First-principles data

Task: estimate the DFT (PBEsol) result for BSiPN4 (R3).
Answer: softest optical mode frequency at q = 0 (negative if unstable) 191.3 cm⁻¹, mean clamped-ion dielectric constant 3.800, orientationally averaged refractive index in the long-wavelength limit 1.949 and extraordinary minus ordinary refractive index -0.010

Q: What does DFT (PBEsol) give for LaTaO4 (C2/c)?
A: The softest optical mode frequency at q = 0 (negative if unstable) is 101.2 cm⁻¹, the κ_l,avg (300 K) is 4.551 W m-1 K-1 and the average lattice thermal conductivity of the isotopically pure crystal at 300 K is 4.553 W m-1 K-1.

Q: What does HISS give for SnAuAgIn (I-4m2) (remark: doubtful)?
A: The ⟨v_F⟩ is 12.13 10⁵ m/s.

Task: estimate the DFT (r2SCAN) result for PdPtNi2Ge2 (P4mm).
Answer: product of resistivity and electron mean free path along the c direction 35.29 10⁻¹⁶ Ω m²

Task: estimate the SevenNet-l3i5 (machine-learned potential) result for La3ZrO (Pm-3m) (remark: without LO-TO splitting).
Answer: highest Γ-point phonon frequency 230 cm⁻¹

Q: What does DFT (r2SCAN) give for KCuTe (Cmcm)?
A: The static dielectric constant is 5.7.

Task: estimate the AM05 result for PtCdAgZn (P4mm).
Answer: cell volume per atom 16.3 Å³ per atom

Q: What does r²SCAN+D3(BJ)-ATM give for Ag2SiS3 (Cmc2_1)?
A: The conduction-band effective mass is 0.25 m0.

Task: estimate the HISS result for dicalcium stannate (Pbam).
Answer: cell volume per atom 12.8 Å³ per atom
As measured, it has a volume of 13.02 Å³/atom (diffraction).

Task: estimate the DFT (r2SCAN) result for Cu2GeSTe2 (Cm).
Answer: a-axis length 6.969 Å, unit-cell edge length b 12.25 Å, lattice parameter c 4.169 Å, calculated density 5.670 g/cm3, ⟨d_NN⟩ 2.386 Å and average bond length from S to its 4 closest atoms 2.347 Å

Task: estimate the DFT (LDA) result for Ca2HgF6 (Immm) (under biaxial strain of +2.4% in the (001) plane).
Answer: cell volume per atom 13.3 Å³ per atom

Q: What does WC give for Pt (Fm-3m) (+3% uniaxial strain along [111])?
A: The ρ_0λ within the basal plane is 3.458 10⁻¹⁶ Ω m² and the product of resistivity and electron mean free path along the c direction is 4.002 10⁻¹⁶ Ω m².

Q: What does r²SCAN+rVV10 give for Ba2NiPdO6 (P-3m1)?
A: The conduction-band effective mass is 2.20 m0.

Q: What does hybrid DFT (HSE06) give for Ti2MoGa (P4/mmm)?
A: The B_0 is 154 GPa.

Task: estimate the MS-PBEl result for In2STe2 (I4_1md).
Answer: E_f -0.36 eV atom⁻¹

Q: What does hybrid DFT (HSE06) give for Ca2Pt2Sn (Immm)?
A: The density of electronic states g(E) within roughly 0.2 eV on either side of the Fermi level is 0.396 states/eV per atom, the Voigt–Reuss–Hill shear modulus is 36.97 GPa, the polycrystalline Young's modulus (Hill) is 96.57 GPa, the ν (Hill average) is 0.306, the longitudinal acoustic velocity (polycrystalline average) is 3.922 km/s and the transverse acoustic velocity v_T in polycrystalline form is 2.074 km/s.

Q: What does DFT (PBEsol) give for ordered Hg0.75Zn0.25Se (I-42m)?
A: The stiffness matrix element C44 is 25.15 GPa, the ν (Hill average) is 0.358, the longitudinal acoustic velocity (polycrystalline average) is 3.203 km/s, the transverse acoustic velocity v_T in polycrystalline form is 1.507 km/s and the θ_D from the mean sound velocity is 168.2 K.

Task: estimate the DFT (r2SCAN) result for Nb3MoRu2 (Cmmm) (under biaxial strain of +0.75% in the (001) plane).
Answer: a-axis length 4.518 Å, unit-cell edge length b 13.58 Å, lattice parameter c 3.163 Å, calculated density 9.871 g/cm3, ⟨d_NN⟩ 2.744 Å and shortest Nb–neighbor distance in the first coordination shell 2.730 Å

Task: estimate the DFT (PBEsol) result for Ta2W4Mo (R-3m) (+0.8% uniaxial strain along [0001]).
Answer: softest optical mode frequency at q = 0 (negative if unstable) 131.8 cm⁻¹

Q: What does DFT (PBEsol) give for YRuRhAs2 (I-4m2)?
A: The stiffness matrix element C33 is 210.9 GPa, the stiffness matrix element C44 is 40.53 GPa, the ħω_p (directional average) is 4.044 eV, the free-carrier plasma energy in the ab plane is 3.359 eV, the c-axis Drude plasma frequency is 5.148 eV and the orientationally averaged ρλ figure of merit is 15.76 10⁻¹⁶ Ω m².

Q: What does hybrid DFT (HSE06) give for Co3Zn (P4/mmm)?
A: The E_f is -0.12 eV atom⁻¹.

Task: estimate the DFT (r2SCAN) result for Sn5C (P3m1).
Answer: density of electronic states g(E) within roughly 0.2 eV on either side of the Fermi level 0.238 states/eV per atom

Q: What does hybrid DFT (HSE06) give for MgNi (P4/mmm)?
A: The density of electronic states g(E) within roughly 0.2 eV on either side of the Fermi level is 0.216 states/eV per atom and the ⟨v_F⟩ is 9.179 10⁵ m/s.

Q: What does DFT (PBEsol) give for Cr3Si (Pm-3n) (remark: without LO-TO splitting)?
A: The highest Γ-point phonon frequency is 426 cm⁻¹.